Computed values

GaAuBi2 (No. 160), pressure: 6 GPa by hybrid DFT (HSE06) => near-Fermi-level density of states (DOS, window half-width ≈ 0.2 eV) 0.298 states/eV per atom, mean carrier speed at the Fermi energy 9.379 10⁵ m/s
Nb2O5 (No. 12) by DFT (r2SCAN) (remark: doubtful: a label or description may not fit the structure that was computed) => bulk modulus 63 GPa
La2Rh6BC (No. 225), lattice fixed to that of Sm2Rh6BC by HISS => calculated Eg 0.00 eV
orthorhombic tridymite (SiO2) (No. 20), under biaxial strain of +1% in the (001) plane, other dimensions fixed by DFT-PBEsol => calculated Eg 5.58 eV [observed: unstrained SiO2 (quartz, P3121): band gap 9.0 eV (approximate)]
Ti4AlGe (No. 97) by hybrid DFT (HSE06) => lowest zone-center optical phonon frequency (negative if imaginary) 127.3 cm⁻¹
NbTaRu4 (Amm2) by DFT-PBEsol (remark: doubtful: the cell and its end members may not have kept one structure) => enthalpy of mixing ΔH_mix from the Cmmm end members NbTa5 and NbRu5 -18.07 meV atom⁻¹
K3La3S3TeSe2 (Cm) by DFT (r2SCAN) => formation enthalpy -2.09 eV/atom
MoSnS4 (No. 82) by DFT (r2SCAN) => calculated density 3.289 g/cm3, mean distance to the closest neighbouring atom 2.279 Å, cell length a 5.640 Å, lattice parameter c 10.89 Å, mean Mo-site bond distance (CN = 4) 2.209 Å
L12 Ni3Fe (Pm-3m) by DFT-PBEsol => magnetization M 1.18 μ_B/atom [observed: saturation moment per atom 1.22 μB (single crystal, 300 K, atomically ordered, volume magnetization)]
HfPt3S8 (No. 164) by rVV10 => directionally averaged hole effective mass (harmonic mean) 1.493 mₑ, isotropic shear modulus μ (Hill approximation) 31.93 GPa, isotropic Young's modulus in the Voigt–Reuss–Hill (VRH) scheme 78.86 GPa, elastic stiffness coefficient c11 172.7 GPa, elastic stiffness coefficient c12 47.70 GPa
BeCdSi2As4 (I-4) by DFT-PBEsol => lowest zone-center optical phonon frequency (negative if imaginary) 70.57 cm⁻¹
Pb3SeTe2 (No. 71), under biaxial strain of +2% in the (001) plane, other dimensions fixed by LC-ωPBE => calculated Eg 4.44 eV
NiAs-type PtBi (P63/mmc) by DFT-PBEsol => near-Fermi-level density of states (DOS, window half-width ≈ 0.4 eV) 0.488 states/eV per atom, highest Γ-point phonon frequency of the simulation cell 127.0 cm⁻¹
ZrSn2S5Se (No. 156), ε_biax = +0.8% in the (0001) plane by SCAN+rVV10 => average in-plane normal stress (+ tensile, − compressive) 1.237 GPa
Sn2O3 (P21/c) by mBEEF => calculated Eg 1.52 eV
Pb2GeSi9 (No. 156) by hybrid DFT (HSE06) => calculated Eg 0.00 eV
As2Te5 (No. 43) by DFT (LDA) => calculated Eg 0.00 eV
LaNi3Si (No. 99) by MACE-MPA-0 (machine-learned potential) => mean atomic volume 16.0 Å³/atom
Ti3Mo (No. 63) by DFT-PBEsol => calculated Eg 0.00 eV
α-rhombohedral B, ε_biax = +2.4% in the (0001) plane by OFR2 => strain energy 12.98 meV atom⁻¹, average in-plane normal stress (+ tensile, − compressive) 11.62 GPa
TlK2InCl4 (No. 10) by DFT-PBEsol => static dielectric constant κ 13.9
Ti2CN4 (No. 164) by QSGW => calculated Eg 2.30 eV
Sb2Ga2S5Se (No. 5) by DFT-PBEsol => formation enthalpy -0.37 eV/atom
In2AlP2As (I-4m2), +0.8% biaxial strain in the (001) plane by PET-OMAD-S+D3(BJ) (machine-learned potential) => lowest zone-center optical phonon frequency (negative if imaginary) 48.96 cm⁻¹, lattice thermal conductivity at 300 K, averaged over x, y and z 16.51 W/m-K, in-plane (⊥ c) lattice thermal conductivity at 300 K 19.23 W/m-K, direction-averaged lattice contribution to the thermal conductivity at 300 K with every element isotopically pure 16.53 W/m-K
TiCuGaAl (Pmmm) by SCAN (remark: doubtful: it includes the strain energy of another functional's geometry) => formation enthalpy -0.46 eV/atom
La2PtAu (R-3m) by DFT (r2SCAN) => ab-plane ρ × λ 17.36 10⁻¹⁶ Ω m², ρ × λ parallel to the c axis 16.31 10⁻¹⁶ Ω m²
Li2HfZn2In (No. 139) by DFT-PBEsol => formation enthalpy -0.18 eV/atom
W2NiAl3 (No. 166) by EAM (force field) (remark: doubtful: it relaxed to a cell whose proportions differ from the given one's by over 8%) => lowest zone-center optical phonon frequency (negative if imaginary) 69.14 cm⁻¹
Pd5Pb7 (No. 107) by SevenNet-l3i5 (machine-learned potential) => formation enthalpy -0.24 eV/atom
Ag2NaIrH6 (No. 225) by DFT-PBEsol => mean atomic volume 9.6 Å³/atom
stannite Cu2MnSnS4, ε_biax = +1% in the (110) plane by DFT-PBEsol (remark: without LO-TO splitting) => highest phonon wavenumber at q = 0 (without LO–TO splitting) 324 cm⁻¹
MnCo2Ge (Fm-3m) by HISS => calculated Eg 0.00 eV [observed: band gap 0 eV (L21 Heusler, metallic, no gap)]